Compound	Space group	System	Theory	Remark	Net moment [μB per atom]	measured
HfVO4	Cmmm	+0.8% uniaxial strain along [100]	r2SCAN+rVV10	-	0.17	-
orthorhombic V₂O₃	Pnma, No. 62	-	GGA-PBE	-	0.63	-
orthorhombic HfV₃S₄O₄	Cmmm, No. 65	-	r²SCAN	-	0.27	-
tetragonal Fe₅Co₄Pd	P4/m, No. 83	-	GGA-PBE	-	2.11	-
cubic VPt₃	Pm3̄m, No. 221	-	GGA-PBE	-	0.33	saturation moment per atom = 0.0253 μB (Cu3Au type, atomically ordered)
tetragonal FeNiB₂	I4̄m2, No. 119	biaxial ε∥ = -3%, (110) plane	GGA-PBEsol	-	0.19	-
trigonal MnFe₂PtGe₂	P3m1, No. 156	at the lattice parameters of MnFe₂NiGe₂	GGA-PBEsol	-	0.84	-
Pt4GeV	P-6m2	-1.2% biaxial strain in the (0001) plane	LAK	-	0.29	-
FeSe	P63mc	-	LDA	-	0.64	-
Mn3Co6Ga2Sn	P-3m1	-	LDA	-	1.09	-
Fe2CoNi2	I4mm	-1.2% uniaxial strain along [001]	GGA-PBEsol	-	1.51	-
spinel CoRh₂O₄	-	biaxial ε∥ = +1%, (001) plane	mBJ	-	0.00	-
tetragonal FePtPd₃Ni₃	P4̄m2, No. 115	strained +2.25% in shear between [001] and [100]	GGA-PBE	-	0.80	-
cubic Ni	Fm3̄m, No. 225	-	WC	-	0.63	saturation moment per atom = 0.6 μB (fcc)
cubic Mn₃O₄	Fd3̄m, No. 227	P = 8 GPa	rev-vdW-DF2	-	0.15	Mn3O4 (spinel, I41/amd) at ambient pressure: saturation moment per atom = 0.2643 μB (single crystal, magnetometry)
Mn2Fe3Co3	Pmm2	-	GGA-PBEsol	doubtful	0.27	-